Simulation summary

crystal  symmetry  case  functional  cell volume per atom [Å^3/atom]  lab value
C3Si  Pmma  under biaxial strain of +4.5% in the (001) plane  rSCAN  8.6  -
NbSi3C4  Amm2  P = 6 GPa  r2SCAN meta-GGA  11.1  -
CsCoBr3  P63/mmc  -  MACE-MPA-0 (machine-learned potential)  34.2  -
L12 Pt3Ag  Pm-3m  uniaxially strained by -1% along [110]  DFT (PBEsol)  15.3  unstrained Pt3Ag (Pm-3m): volume 14.83 Å³/atom (diffraction)
titanium(III) nitride (TiN)  P63/mmc  P = 1.5 GPa  MS0  9.8  TiN (Fm-3m) at ambient pressure: volume 9.49 Å³/atom (diffraction)
Zr2MnCu  Immm  -1.5% biaxial strain in the (001) plane  DFT (PBEsol)  15.9  -
RbMgNaTe2  I-4m2  -  HSE06 hybrid DFT  35.4  -
MoMnAs  P4/nmm  -  DFT (PBEsol)  15.0  -